{"formula": "ilmenite CoMnO₃", "xc": "DFT-r2SCAN", "theoretical density [g/cm^3]": 5.68, "E_hull (compound itself excluded from the hull) [meV per atom]": -2, "cohesive energy [eV/atom]": 5.03}
{"formula": "Ag₇Sn", "sg": "Fm-3m, no. 225", "xc": "r2SCAN+rVV10", "V/N [Å³ per atom]": 18}
{"formula": "LaTmCu₂W₄O₁₆", "sg": "P1, no. 1", "xc": "DFT-HSE06", "remark": "4f levels left out", "theoretical bandgap energy [eV]": 2.7}
{"formula": "DyPt₄In₄(10-12) surface", "sg": "P6₃/mmc, no. 194", "xc": "DFT-r2SCAN", "specific surface energy [J m⁻²]": 1.2}
{"formula": "AuIn₃(110) surface", "sg": "P4₂/n, no. 86", "xc": "DFT-r2SCAN", "vacuum work function [eV]": 4.0}
{"formula": "gamma-Fe₂WO₆", "xc": "DFT-r2SCAN", "maximum local magnetic moment [Bohr magnetons]": 3.81, "μ0M [T]": 0.00, "energy change from FM to the most stable non-FM ordering [meV per magnetic atom]": -157}
{"formula": "Mg₁₆PS₁₅", "sg": "Fmm2, no. 42", "xc": "r2SCANh", "V/N [Å³ per atom]": 23}
{"formula": "chalcopyrite copper gallium telluride", "case": "elements: metals", "xc": "DFT-r2SCAN", "lowest antisite pair formation energy [eV]": 0.81}
{"formula": "Ho₄Ni₁₀In₂₁", "sg": "C2/m, no. 12", "xc": "DFT-r2SCAN", "formation energy per atom [eV/atom]": -0.3}
{"formula": "pentacopper silicide", "sg": "R32, no. 155", "measured": "Cu5Si (cubic, P4332): density 7.9 g/cm³", "xc": "DFT-r2SCAN", "theoretical density [g/cm^3]": 8.32, "E_hull (compound itself excluded from the hull) [meV per atom]": 15, "cohesive energy [eV/atom]": 4.08, "density of states at the Fermi level [per eV per atom]": 0.28}
{"formula": "RhPt₄", "sg": "I4/m, no. 87", "xc": "DFT-r2SCAN", "formation energy per atom [eV/atom]": 0.0}
{"formula": "KNbO3", "sg": "Fd-3m", "xc": "DFT-HSE06", "net magnetic moment μ [Bohr magnetons per atom]": 0.0}
{"formula": "Y₃SiN₂", "sg": "P6₃/mmc, no. 194", "xc": "DFT-r2SCAN", "formation energy per atom [eV/atom]": -1.4}
{"formula": "Sr₂NbN₃", "sg": "C2/c, no. 15", "xc": "DFT-HSE06", "theoretical bandgap energy [eV]": 3.4}
{"formula": "Mg₇NiO₈(201) surface", "sg": "P4/mmm, no. 123", "xc": "r2SCAN+U", "specific surface energy [J m⁻²]": 1.5}
{"formula": "AgGaP₂S₆", "sg": "C2, no. 5", "xc": "DFT-HSE06", "theoretical minimum direct band gap [eV]": 2.37}
{"formula": "1T-tantalum ditelluride", "sg": "P-3m1, no. 164", "case": "no spin", "measured": "TaTe2 (phase not stated): density 9.4 g/cm³ (monoclinic)", "xc": "r2SCAN+D4", "theoretical density [g/cm^3]": 8.70, "density of states at the Fermi level [per eV per atom]": 0.60}
{"formula": "CoAl2O4", "sg": "Fd-3m", "xc": "DFT-r2SCAN", "V/N [Å³ per atom]": 9}
{"formula": "Bi4Sb3Te", "sg": "Pm", "xc": "r2SCAN+rVV10", "bulk modulus [GPa]": 39}
{"formula": "TiNb₅C₄(001) surface", "sg": "C2/m, no. 12", "xc": "DFT-r2SCAN", "specific surface energy [J m⁻²]": 2.8}
{"formula": "BiCdS₂Cl", "sg": "Pnma, no. 62", "measured": "volume 23.76 Å³/atom (293 K, diffraction)", "xc": "r2SCAN+rVV10", "V/N [Å³ per atom]": 24}
{"formula": "tungsten oxytetrafluoride", "sg": "I4, no. 79", "xc": "TASK", "theoretical difference between the minimum direct gap and the fundamental gap with the TASK functional [eV]": 0.11}
{"formula": "WMo3Se8", "sg": "P-6m2", "xc": "G0W0 with the Wannier-Mott model (from r2SCAN)", "remark": "estimated for the indirect exciton, with the direct one at 1.68 eV, and with the binding by the Wannier-Mott model", "theoretical optical band gap (G0W0-BSE) [eV]": 1.26}
{"formula": "Sc₅As₃", "sg": "Pnma, no. 62", "xc": "DFT-r2SCAN", "theoretical density [g/cm^3]": 4.71, "E_hull (compound itself excluded from the hull) [meV per atom]": -2, "cohesive energy [eV/atom]": 4.84, "density of states at the Fermi level [per eV per atom]": 0.71}
{"formula": "CeRuPN", "sg": "P4/nmm, no. 129", "xc": "DFT-r2SCAN", "theoretical density [g/cm^3]": 7.26, "E_hull (compound itself excluded from the hull) [meV per atom]": -62, "cohesive energy [eV/atom]": 5.95, "density of states at the Fermi level [per eV per atom]": 0.35}
{"formula": "La₂YAs₂", "sg": "R-3m, no. 166", "xc": "DFT-r2SCAN", "formation energy per atom [eV/atom]": -1.4}
{"formula": "Cu(CO)(HSO₄)", "sg": "P2₁/c, no. 14", "xc": "r2SCAN+rVV10", "ε_STH − ε_VBM [eV]": 2.97, "self-trapping energy of the hole polaron [eV]": 0.979}
{"formula": "GaAl₂N₃", "sg": "Cm, no. 8", "xc": "a calculation of effective masses (r2SCAN on HSE06's structure, without spin-orbit coupling)", "splitting between the top two valence bands at the VBM [eV]": 0.04}
{"formula": "NbGaGe(110) surface", "sg": "Fdd2, no. 43", "xc": "RPBE", "remark": "on (110), next to Ga and Nb", "activation barrier Ea for dissociating gaseous N₂ on the surface, calculated with the RPBE functional [eV]": 0.61, "dissociation barrier of adsorbed N₂ (RPBE) [eV]": 1.03, "N₂ dissociation TS energy (RPBE) [eV]": 0.61}
{"formula": "N-niobium pentoxide(001) surface", "measured": "Nb2O5 (phase not stated): ionisation energy 7.79 eV", "xc": "DFT-r2SCAN", "IP [eV]": 6.3}
{"formula": "HfReMn", "sg": "Amm2", "xc": "DFT-r2SCAN", "bulk modulus [GPa]": 178}
{"formula": "CdZnSe₂", "sg": "I-42d, no. 122", "xc": "r2SCAN+rVV10", "elongation of the equilibrium crystal habit": 1, "Wulff shape flatness": 1, "area fraction of the dominant facet family in the Wulff shape [%]": 65, "weighted surface energy γ̄ (Wulff shape) [J m⁻²]": 0.513, "nanoparticle formation energy (size 5 nm) [eV/atom]": -0.667, "sphericity Ψ of the equilibrium particle shape": 0.91}